We ran LDA on Se at the O position (Se$_\text{O}$) (site 1 of 3) in Pb$_{2}$NaO$_{6}$I (P2$_{1}$/c, monoclinic) (on 1 of 24 sublattice sites) and found that its computed widest gap near the Fermi level is 1.924 eV and its computed gap between filled and empty levels is 1.924 eV.
When Ba substituting for K in K2LiAlH6 (Fm-3m) (1 in 8) is calculated with LDA, the computed widest gap near the Fermi level is 2.061 eV and the computed gap between filled and empty levels is 0.000 eV.
We ran PBEsol on AuSrSbSe$_{3}$(010) surface (P2$_{1}$/m, monoclinic) (film thickness 4.0 Å) and found that its surface energy is 0.37 J/m².
Experiment gives MoTe2 (P63/mmc) an electron affinity of 4.14 eV (film, 5.6 nm, UPS valence edge combined with the Tauc gap). We ran TASK on an isolated sheet of molybdenum ditelluride (P$\bar{6}$m2, hexagonal) (1L) and found that its electron affinity is 3.57 eV.
We ran PBEsol on Mn$_{3}$ScS$_{4}$ (Pm$\bar{3}$m, cubic) (remark: not the ground state) and found that its volume is 16.1 Å³ per atom.
When Co$_{6}$BSi$_{2}$ (P$\bar{6}$2m, hexagonal) is calculated with MGGAC, the density of states within about 0.4 eV of the Fermi level is 0.632 states/eV per atom, the spin polarisation near the Fermi level is -60.56 % and the largest spin moment on one atom is 1.354 μB.
When the (010) surface of BaMgO2 (Pnma) (5.2 Å film) is calculated with PBEsol, the surface energy is 1.24 J/m².
When NbCrCa$_{2}$O$_{6}$(010) surface (P2$_{1}$/c, monoclinic) (film thickness 11.0 Å) is calculated with PBEsol (remark: not the ground state), the ionization potential is 4.09 eV.
We ran PBEsol on a neutral Sc self-interstitial (Sc$_\text{i}$) in Sc$_{5}$Y$_{3}$N$_{8}$ (C2/m, monoclinic) (vs. pure elements, 32 atoms/cell) and found that its formation energy is 4.96 eV.
We ran r2SCAN on Z-phase CrTaN(110) surface (P4/nmm, tetragonal) (film thickness 8.5 Å) and found that its work function is 3.68 eV.
When ScGaY$_{4}$N$_{6}$ (C2/m, monoclinic) is calculated with BEEF-vdW, the mean electron effective mass is 0.28 electron masses.
When Pt at the Co position (Pt$_\text{Co}$) in Al$_{5}$Co$_{2}$Hf (I4/mmm, tetragonal) (on 1 of 8 sublattice sites) is calculated with HSE03, the density of states within about 0.4 eV of the Fermi level is 0.280 states/eV per atom.